Simulation summary

When fcc Au (P = 2 GPa) is calculated with PBE+D3, the volume is 17.0 Å3/atom. In experiments on Au (Fm-3m) at ambient pressure, the volume is 16.96 Å³/atom (diffraction).

We ran PBEsol on RuB2-type OsB<sub>2</sub> (+2.4% biaxial strain in (010), no Poisson relaxation) and found that its resistivity ρ at 300 K is 28.5 μΩ cm. As measured, unstrained OsB2 (orthorhombic, Pmmn) has a resistivity of 36 μΩ cm (ceramic, 300 K, four-probe ac resistivity).

When Cu<sub>2</sub>AgSb (P-6m2, no. 187) is calculated with r2SCAN, the DOS near E<sub>F</sub> (about ±0.2 eV) is 0.444 states/eV per atom, the average Fermi velocity is 8.568 10⁵ m/s, the direction-averaged Drude plasma frequency is 7.418 eV, the bare in-plane plasma frequency ω<sub>p</sub>,ab is 7.369 eV, the unscreened plasma frequency along c is 7.514 eV and the orientationally averaged ρλ figure of merit is 8.475 10⁻¹⁶ Ω m².

When HfSiC<sub>2</sub> (P3m1, no. 156) (keeping the TiSiC<sub>2</sub> lattice) is calculated with LDA, the theoretical band gap is 1.18 eV.

When Au<sub>2</sub>S (Pn-3m, no. 224) (+2% biaxial strain in (001), no Poisson relaxation) is calculated with TPSS, the theoretical direct band gap is 1.952 eV.

When VMoC<sub>2</sub> (P-3m1, no. 164) is calculated with PBE, the theoretical band gap is 0.00 eV.

We ran AM05 on O3-TiNaO<sub>2</sub> and found that its DOS near E<sub>F</sub> (about ±0.2 eV) is 0.479 states/eV per atom and its average Fermi velocity is 3.239 10⁵ m/s.

When rock-salt TaC is calculated with PBEsol, the lattice parameter a is 4.440 Å, the mass density is 14.65 g/cc, the average nearest-neighbor distance is 2.220 Å and the mean Ta–neighbor distance (6 nearest neighbors) is 2.220 Å. Experimentally, it has a = 4.453 Å (B1 (NaCl type)) and a density of 14.5 g/cm³ (NaCl type, X-ray density).

We ran PBEsol on CoZrSb (F-43m, no. 216) (keeping the TiCoSb lattice) and found that its magnetic moment is 0.00 μB per atom.

When C54 TiSi<sub>2</sub> (Fddd, no. 70) (-2% equibiaxial strain in (001)) is calculated with PW91, the DOS near E<sub>F</sub> (about ±0.2 eV) is 0.364 states/eV per atom.

We ran PBE0@PBE on CaC2-type BaO<sub>2</sub> (+2.4% biaxial strain in (001), no Poisson relaxation) and found that its theoretical band gap is 4.59 eV.

We ran r2SCAN on Ag (Fm-3m) (at 3 GPa) and found that its resistivity ρ at 300 K is 1.6 μΩ cm. In the lab, Ag (cubic, Fm-3m) at ambient pressure shows a resistivity of 1.59 μΩ cm (293 K).

When B2 CoAl (Pm-3m) (+1.5% biaxial strain in the (111) plane) is calculated with PBEsol, the phonon-limited basal-plane resistivity at 300 K is 4.154 μΩ cm, the c-axis ρ<sub>e</sub>-ph at 300 K is 4.022 μΩ cm, the λ<sub>e</sub>-ph is 0.067 and the electronic mean free path at T = 300 K is 59.42 nm. Measurements on unstrained CoAl (Pm-3m) find a resistivity of 14 μΩ cm (295 K). Measurements on unstrained CoAl (Pm-3m) find a resistivity of 16.6 μΩ cm.

We ran PBE on AlB2-type TiB<sub>2</sub> (remark: doubtful) and found that its unscreened plasma frequency along c is 3.382 eV.

We ran LDA on ZnCu (Pm-3m, no. 221) (keeping the AuZn lattice) and found that its DOS near E<sub>F</sub> (about ±0.2 eV) is 0.279 states/eV per atom and its average Fermi velocity is 13.23 10⁵ m/s.

We ran GLLB-SC on SnSiO<sub>4</sub> (I-4, no. 82) (uniaxially strained by -2.4% along [001]) (remark: doubtful) and found that its hole effective mass (harmonic mean over directions) is 5.158 m₀.